First-principles data

Within r²SCAN, NiSi$_{4}$P$_{3}$ [#160] is found to have a volume of 17.8 Å³ per atom.
Within r²SCAN, beta-AgI [P63mc] (remark: without LO-TO splitting) is found to have a top optical phonon of 116 cm⁻¹. Measurements on AgI (P63mc) find a highest zone-centre phonon of 112 cm⁻¹ (nanostructure, Raman scattering).
Within HSE, Sr2MgH4F2 [I4/mmm] is found to have a computed least direct gap of 2.72 eV.
The (100) surface of Sr2Bi2ZnTi3O12 [Cm] was studied in r²SCAN, where its surface energy equals 1.10 J/m².